Simulation summary

crystal, symmetry, system, method, remark, maximum zone-center phonon frequency (no LO-TO splitting) [1/cm], experiment
CoNi7, Fm-3m, -, PBEsol, without LO-TO splitting, 311, -
orthorhombic ScV2N, Cmmm, -, HSE06, without LO-TO splitting, 685, -
B3N2P, Imm2, +3.6% biaxial strain in the (100) plane, PBEsol, without LO-TO splitting, 909, -
hexagonal InGaO3, P6_3/mmc, at 3 GPa, optPBE-vdW, without LO-TO splitting, 647, -
tetragonal Pb4GeS3Se2, I4mm, at the lattice parameters of Pb4SnS3Se2, PET-OMAD-S (machine-learned potential), without LO-TO splitting, 229, -
hexagonal Sr2CuAgP2, P-6m2, -, PET-OMat-S (machine-learned potential), without LO-TO splitting, 266, -
Ca2PdAu, Fm-3m, -, r2SCAN, without LO-TO splitting, 212, -
monoclinic In3GaPSb3, Pm, shear strain of +4.5% between the [001] and [010] directions, SOGGA, without LO-TO splitting, 289, -
rhombohedral MgCd3S4, R3m, -1.5% isotropic strain within the (10-10) plane, PBEsol, without LO-TO splitting, 367, -
rock salt gallium nitride, Fm-3m, +4.5% isotropic strain within the (110) plane, r2SCAN, without LO-TO splitting, 207, unstrained GaN (F-43m): highest zone-centre phonon = 552 cm⁻¹
tetragonal scheelite bismuth vanadate, -, -, PBEsol, without LO-TO splitting, 809, "BiVO4 (monoclinic scheelite (clinobisvanite), C2/c): highest zone-centre phonon = 826 cm⁻¹ (powder, Raman spectroscopy)"
tetragonal magnesium selenide, P4_2/mnm, +1.6% isotropic strain within the (100) plane, GAM, without LO-TO splitting, 288, -
AgHg2GaTe4, I-42m, "+2.4% biaxial strain in the (001) plane, other dimensions held", PET-OMAD-S+D3(BJ) (machine-learned potential), without LO-TO splitting, 190, -
rhombohedral In3GaP3Sb, R3m, +3% axial strain along [1-100] at fixed cross-section, PBEsol, without LO-TO splitting, 336, -
cubic HfPtNiAl, F-43m, -, SevenNet-l3i5 (machine-learned potential), without LO-TO splitting, 231, -
monoclinic Cd3HgZn2Te6, Cm, +1% isotropic strain within the (100) plane, r2SCAN, without LO-TO splitting, 173, -
rhombohedral Ga7P3As2Sb2, R3m, shear strain of +3.6% between the [11-20] and [0001] directions, PBEsol, without LO-TO splitting, 360, -
rhombohedral Sc6WO12, R-3, -, MACE-MPA-0 (machine-learned potential), without LO-TO splitting, 820, -
cubic HfAuAl, F-43m, -, PET-OMat-S (machine-learned potential), without LO-TO splitting, 246, -
orthorhombic Ti4Ru3Cu, Pmmm, at the lattice parameters of Ti4Co3Cu, PBEsol, without LO-TO splitting, 346, -
orthorhombic Ca3SeC3, Cmmm, uniaxial strain ε = +1.5% along [010], HSE06, without LO-TO splitting, 1667, -
monoclinic PtPdCd, C2/m, -, PBEsol, without LO-TO splitting, 198, -
Rb5CuO2Te, P4/mmm, -, HSE06, without LO-TO splitting, 617, -
tetragonal NaAgAl2S4, I-4, +1% isotropic strain within the (001) plane, PBEsol, without LO-TO splitting, 440, -
cubic ZrSeTe, F-43m, -, r2SCAN, without LO-TO splitting, 235, -
tetragonal Sc4Cu4O4SSe3, P4mm, -, PBEsol, without LO-TO splitting, 636, -
tetragonal InAl4P5, I-4, -, r2SCAN, without LO-TO splitting, 440, -
rhombohedral TaMo6, R-3m, -, EAM (force field), without LO-TO splitting, 248, -
rhombohedral BiGaF6, R-3, -1% isotropic strain within the (11-20) plane, r2SCAN, without LO-TO splitting, 583, -
orthorhombic In2Ga2N3As, Pmm2, +3.6% isotropic strain within the (010) plane, GFN1-xTB (tight binding), without LO-TO splitting, 420, -
cubic NaScOsH6, F-43m, -, PBEsol, without LO-TO splitting, 1988, -
orthorhombic Ti3MoIr2, Cmmm, -, MACE-MPA-0 (machine-learned potential), without LO-TO splitting, 241, -